Simulation summary

formula & symmetry & system & method & remark & highest optical phonon frequency at Γ [cm-1] & measured \\
\hline
hexagonal LuCuSi & P6$_3$mc & +3% biaxial strain in the (0001) plane & HSEsol & without LO-TO splitting & 289 & - \\
hexagonal TiSe (titanium monoselenide) & P6$_3$/mmc & -0.5% uniaxial strain along [0001] & PBEsol+D3(BJ) & without LO-TO splitting & 296 & - \\
monoclinic MgZnPoTe & Cc & - & DFT (PBEsol) & without LO-TO splitting & 250 & - \\
hexagonal CsBr (cesium bromide) & P6$_3$/mmc & on the lattice of CsI & hybrid DFT (HSE06) & without LO-TO splitting & 66 & unstrained CsBr (Pm-3m): highest zone-centre phonon 76.39 cm⁻¹ (measured phonon dispersion) \\
trigonal RbKPdC$_2$ & P3m1 & - & vdW-DF-C09 & without LO-TO splitting & 1829 & RbKPdC2 (alloy, P-3m1): highest zone-centre phonon 1842 cm⁻¹ (Raman) \\
cubic NbPt$_3$ & Pm$\bar{3}$m & - & AM05 & without LO-TO splitting & 174 & - \\
Zn$_{2}$CsBO$_{3}$Cl$_{2}$ & #155 & -0.5% biaxial strain in the (0001) plane & DFT (r2SCAN) & without LO-TO splitting & 1264 & - \\
CaMoN2 & P63/mmc & - & DFT (r2SCAN) & without LO-TO splitting & 776 & - \\